## hexagonal La2O3 (P-3m1, trigonal)
PET-MAD-S 1.6 (machine-learned potential) results
average volume per atom: 16.3 Å^3/atom
lab value: La2O3 (Ia-3): volume 18.62 Å³/atom (diffraction)

## GeSnSeTe (P-6m2, hexagonal)
rev-vdW-DF2 results
average volume per atom: 33.9 Å^3/atom